Calculated properties

Crystal  Symmetry  Case  Theory  Remark  Magnetic moment [μB/atom]  experiment
PuSi2  P6/mmm, #191  -  WC+SOC  not the ground state  1.57  -
Ba2NiO2F2  I4/mmm  -  SCAN+rVV10  -  0.16  -
NpO2F2  R-3m  +1% uniaxial strain along [11-20]  rVV10+SOC  -  0.15  -
CoNi3  P-6m2, #187  +1.5% (0001) biaxial strain, out-of-plane dimension fixed  r²SCAN  -  1.04  unstrained CoNi3 (alloy, Fm-3m): saturation moment per atom = 0.9625 μB (magnetic induction)